DFT results

| Compound | Symmetry | Case | Functional | Result | experimental value |
|---|---|---|---|---|---|
| tetragonal Hf1 Rb4 Se4 | No. 121 | +2.25% biaxial strain in the (001) plane | RS-DDH | calculated smallest direct gap 4.320 eV | - |
| monoclinic benzene (C6H6) | P21/c | +3% biaxial strain in the (001) plane | HSE06+D3 | calculated smallest direct gap 5.413 eV; energy relative to the unstrained cell 0.174 meV/atom; mean in-plane stress, positive in tension 0.279 GPa | - |
| Na2La2AsCl5 | I4/mmm | - | r2SCAN-L | calculated smallest direct gap 0.278 eV | - |
| orthorhombic Mg1 Pb1 Sn1 Te3 | No. 44 | +1% biaxial strain in the (100) plane | GW (G₀W₀@HSE06) | calculated smallest direct gap 1.324 eV | - |
| HgIn4As4S | R3m | on the lattice of HgIn4As4Se | HSE06 | calculated smallest direct gap 0.209 eV | - |
| rhombohedral Lu1 O1 Si1 | No. 166 | +1.12% shear strain between [11-20] and [1-100] | WC | calculated smallest direct gap 1.070 eV | - |
| orthorhombic B6 N1 P5 | No. 25 | +1.5% biaxial strain in the (001) plane | HSE06 | calculated smallest direct gap 1.668 eV; median energy of the optical transitions 7.452 eV; energy relative to the unstrained cell 6.176 meV/atom; mean in-plane stress, positive in tension 6.270 GPa | - |
| orthorhombic germanium selenide | - | -1.5% uniaxial strain along [010] | DD-RSH-CAM | calculated smallest direct gap 1.213 eV | unstrained GeSe (Pnma): smallest direct gap = 1.15 eV (single crystal, room-temperature absorption) |
| cubic zinc peroxide | - | -3% uniaxial strain along [111] | RS-DDH | calculated smallest direct gap 5.294 eV | - |
| triclinic Hf2 S8 Sn1 Zr1 | No. 1 | at 1.5 GPa | rev-vdW-DF2 | calculated smallest direct gap 0.589 eV | - |
| trigonal Se8 W2 Zr1 | No. 164 | - | GFN1-xTB (tight binding) | calculated smallest direct gap 0.701 eV | - |
| trigonal Ca2 Sn1 Te3 | No. 164 | - | evGW0@PBEsol | calculated smallest direct gap 1.946 eV | - |
| tetragonal O6 Pb1 Sr1 Ti2 | No. 121 | at 4 GPa | HSE06 | calculated smallest direct gap 3.136 eV | - |
| RbAs4N3O6 | P6/mmm | - | LDA | calculated smallest direct gap 3.261 eV | - |
| rhombohedral Al1 Ga3 N3 P1 | No. 160 | -1.5% biaxial strain in the (0001) plane, other dimensions held | rMGGAC | calculated smallest direct gap 0.559 eV | - |
| CdMg3S4 | I-42m | - | MS2 | calculated smallest direct gap 3.289 eV | - |